Computed values

Within PET-MAD-S 1.6 (machine-learned potential), In2GaAlAs4 [No. 25] is found to have a mean atomic volume of 25.5 A^3/atom.
Within GGA-PBEsol, SnCdSe2 [No. 166] is found to have a mean atomic volume of 24.4 A^3/atom.
Within PET-OMat-S (machine-learned potential), NiIr [No. 59] (2/2 superlattice) is found to have a mean atomic volume of 12.8 A^3/atom.
Within GGA-PBEsol, face-centered cubic ruthenium is found to have a mean atomic volume of 13.4 A^3/atom. Measurements on Ru (P63/mmc) find a volume of 13.57 Å³/atom (diffraction).
Within MACE-MPA-0 (machine-learned potential), zirconium nitride [No. 194] is found to have a mean atomic volume of 12.3 A^3/atom. In experiments on ZrN (Fm-3m), the volume is 11.99 Å³/atom (diffraction).
Within revPBE, ordered Mg0.5Cd0.5Se [No. 122] is found to have a mean atomic volume of 29.2 A^3/atom.
Within MACE-MPA-0 (machine-learned potential), MgCdSi2As2P2 [C2] (1 + 1 superlattice) is found to have a mean atomic volume of 22.8 A^3/atom.
InZnSiN3 [No. 9] was studied in GGA-PBEsol, where its mean atomic volume equals 11.8 A^3/atom.
IrPd [No. 59] (2/2 superlattice) was studied in PET-OMAD-S (machine-learned potential), where its mean atomic volume equals 14.2 A^3/atom.
KTlOSe [No. 25] was studied in SevenNet-0 (machine-learned potential), where its mean atomic volume equals 28.3 A^3/atom.
ZrMoN2 [No. 187] was studied in GGA-PBE, where its mean atomic volume equals 11.2 A^3/atom.
Within PBE+D3, NaLiClI [R3m] is found to have a mean atomic volume of 24.9 A^3/atom.
ZrTaGe2 [No. 47] was studied in PET-MAD-S 1.6 (machine-learned potential), where its mean atomic volume equals 17.9 A^3/atom.
Within PET-MAD-S 1.6 (machine-learned potential), Hf3ZrSiCN2 [No. 1] (2/2 superlattice) is found to have a mean atomic volume of 14.1 A^3/atom.
ferroelectric lithium niobate [No. 161] was studied in PET-OMAD-S (machine-learned potential), where its mean atomic volume equals 10.5 A^3/atom. When it is measured, the volume is 10.62 Å³/atom (diffraction).
A-type Y2O3 [P-3m1] was studied in PET-MAD-S 1.6 (machine-learned potential), where its mean atomic volume equals 13.6 A^3/atom. As measured, Y2O3 (Ia-3) has a volume of 14.89 Å³/atom (diffraction).
Within GGA-PBEsol, SnGeSeS [No. 6] (2/2 superlattice) is found to have a mean atomic volume of 23.2 A^3/atom.
Within PET-OMat-S (machine-learned potential), HfTiTa2Nb2C6 [P3m1] (2 + 2 superlattice) is found to have a mean atomic volume of 11.3 A^3/atom.
Within GGA-PBE, AgYTe2 [No. 122] is found to have a mean atomic volume of 38.1 A^3/atom.
Within PET-OMat-S (machine-learned potential), HfTiC2 [C2/m] is found to have a mean atomic volume of 11.4 A^3/atom.
Within PET-OMat-S+D3(BJ) (machine-learned potential), CdZn3SeSTe2 [No. 156] (1/1 superlattice) is found to have a mean atomic volume of 26.0 A^3/atom.
Pd2SiGe [Pmc21] (1 + 1 superlattice) was studied in GGA-PBEsol, where its mean atomic volume equals 15.2 A^3/atom.
Within LDA, GaBPSb [No. 156] is found to have a mean atomic volume of 18.6 A^3/atom.
Within PET-MAD-S 1.6 (machine-learned potential), InGaB2P2Sb2 [P3m1] (3 + 3 superlattice) is found to have a mean atomic volume of 20.4 A^3/atom.